{"formula": "TmZnSn2", "sg": "P4/nmm", "case": "compare: mixture", "xc": "DFT-LDA", "remark": "4f levels left out", "V0 (LDA) [Å³ per atom]": 21.07, "LDA-calculated formation enthalpy ΔHf at 0 K [eV per atom]": -0.479}
{"formula": "CrSi2-type tantalum digermanide", "case": "compare: mixture", "expt.": "volume = 15.79 Å³/atom (diffraction)", "xc": "DFT-LDA", "V0 (LDA) [Å³ per atom]": 15.46, "LDA-calculated formation enthalpy ΔHf at 0 K [eV per atom]": -0.319}
{"formula": "Zr4CuP", "sg": "P4/mcc", "case": "compare: mixture", "xc": "DFT-LDA", "V0 (LDA) [Å³ per atom]": 17.77, "LDA-calculated formation enthalpy ΔHf at 0 K [eV per atom]": -0.628}
{"formula": "Gd4Au2O9", "sg": "Pbcn", "case": "compare: elements", "expt.": "volume = 14.50 Å³/atom (diffraction)", "xc": "DFT-LDA", "V0 (LDA) [Å³ per atom]": 13.08, "LDA-calculated formation enthalpy ΔHf at 0 K [eV per atom]": -2.729, "maximum local magnetic moment (LDA) [Bohr magnetons]": 6.76}
{"formula": "CoHf2N2", "sg": "I4/mmm", "case": "compare: mixture", "xc": "DFT-LDA", "V0 (LDA) [Å³ per atom]": 11.13, "LDA-calculated formation enthalpy ΔHf at 0 K [eV per atom]": -1.722, "maximum local magnetic moment (LDA) [Bohr magnetons]": 0.00}
{"formula": "In₃Se₄", "sg": "R3̄m", "case": "compare: mixture", "xc": "DFT-LDA", "V0 (LDA) [Å³ per atom]": 23.88, "LDA-calculated formation enthalpy ΔHf at 0 K [eV per atom]": -0.498}
{"formula": "PtSbTe", "sg": "P2₁3", "case": "compare: mixture", "xc": "DFT-LDA", "V0 (LDA) [Å³ per atom]": 22.90, "LDA-calculated formation enthalpy ΔHf at 0 K [eV per atom]": -0.421}
{"formula": "Sc₃ZrO", "sg": "Cm", "case": "compare: mixture", "xc": "DFT-LDA", "V0 (LDA) [Å³ per atom]": 17.79, "LDA-calculated formation enthalpy ΔHf at 0 K [eV per atom]": -1.336, "maximum local magnetic moment (LDA) [Bohr magnetons]": 0.00}
{"formula": "Co₅Ni₃Al₁₈", "sg": "Cm", "case": "compare: mixture", "xc": "DFT-LDA", "V0 (LDA) [Å³ per atom]": 13.20, "LDA-calculated formation enthalpy ΔHf at 0 K [eV per atom]": -0.531}